MgHg₂S₃ in Immm by DFT (r2SCAN) (remark: without LO-TO splitting) => top zone-centre optical mode 255 1/cm
Cs₂PdClBr₃ in Amm2 by DFT (r2SCAN) (remark: without LO-TO splitting) => top zone-centre optical mode 289 1/cm
monoclinic NiTi, shear strain of +2.4% between the [100] and [010] directions by DFT (r2SCAN) (remark: without LO-TO splitting) => top zone-centre optical mode 259 1/cm
Hg₅Se₂Te₃ in I4̄m2 by DFT (PBEsol) (remark: without LO-TO splitting) => top zone-centre optical mode 153 1/cm
Ag3PS2Te2 in C2 by DFT (r2SCAN) (remark: without LO-TO splitting) => top zone-centre optical mode 500 1/cm
AgBiOSe in P4/nmm, -3% biaxial strain in the (110) plane by DFT (LDA) (remark: without LO-TO splitting) => top zone-centre optical mode 454 1/cm
tetrarooseveltite (BiAsO₄) by DFT (PBEsol) (remark: without LO-TO splitting) => top zone-centre optical mode 779 1/cm
ScAgSe₂ in R3m, [0001] axis strained uniaxially by +1.5% by DFT (r2SCAN) (remark: without LO-TO splitting) => top zone-centre optical mode 281 1/cm
TaIr₅ in Cmmm, +1.5% biaxial (001) strain at constant perpendicular cell length by hybrid DFT (HSE06) (remark: without LO-TO splitting) => top zone-centre optical mode 205 1/cm
Co₄Cu₅ in I4/mmm, using the Co₄Pt₅ cell parameters by MACE-MPA-0 (machine-learned potential) (remark: without LO-TO splitting) => top zone-centre optical mode 161 1/cm
AlB₃N₄ in P4̄m2, P = 12 GPa by DFT (r2SCAN) (remark: without LO-TO splitting) => top zone-centre optical mode 1220 1/cm
FrYO₂ in P6₃/mmc by r2SCAN+D3(BJ)-ATM (remark: without LO-TO splitting) => top zone-centre optical mode 491 1/cm
Pb₂SrS₃ in P3̄m1 by DFT (LDA) (remark: without LO-TO splitting) => top zone-centre optical mode 252 1/cm
Sn₅Se₃Te₂ in Immm, using the Pb₅Se₃Te₂ cell parameters by PET-OMat-S (machine-learned potential) (remark: without LO-TO splitting) => top zone-centre optical mode 133 1/cm
chalcopyrite MgSiAs2 in I-42d, -1.5% biaxial strain in the (001) plane by DFT (LDA) (remark: without LO-TO splitting) => top zone-centre optical mode 394 1/cm
Hf₂CSn MAX phase in P6₃/mmc, shear strain of +4.5% between the [11̄00] and [0001] directions by DFT (PBEsol) (remark: without LO-TO splitting) => top zone-centre optical mode 614 1/cm
L12 TiNi₃ in Pm3̄m by MACE-MPA-0 (machine-learned potential) (remark: without LO-TO splitting) => top zone-centre optical mode 267 1/cm
bixbyite Ga₂O₃, P = 3 GPa by DFT (r2SCAN) (remark: without LO-TO splitting) => top zone-centre optical mode 737 1/cm [lab value: Ga2O3 (beta (monoclinic), C2/m) at ambient pressure: highest zone-centre phonon 766.2 cm⁻¹ (single crystal, Raman spectroscopy)]
Pt₃Si₂ in R3̄m, using the Co₃Si₂ cell parameters by DFT (r2SCAN) (remark: without LO-TO splitting) => top zone-centre optical mode 703 1/cm
Ga₂Al₃P₅ in R3m by DFT (r2SCAN) (remark: without LO-TO splitting) => top zone-centre optical mode 472 1/cm
C5Si3 in Cm by DFT (PBEsol) (remark: without LO-TO splitting) => top zone-centre optical mode 1006 1/cm
MnGaGe in P4/nmm, -2.4% uniaxial strain along [100], other dimensions held by DFT (PBEsol) (remark: without LO-TO splitting) => top zone-centre optical mode 287 1/cm
VTiSiC3 in P3m1, at 1.5 GPa by DFT (r2SCAN) (remark: without LO-TO splitting) => top zone-centre optical mode 799 1/cm
Hf₃Si₂ in P4/mbm, +1% biaxial (001) strain at constant perpendicular cell length by DFT (PBEsol) (remark: without LO-TO splitting) => top zone-centre optical mode 401 1/cm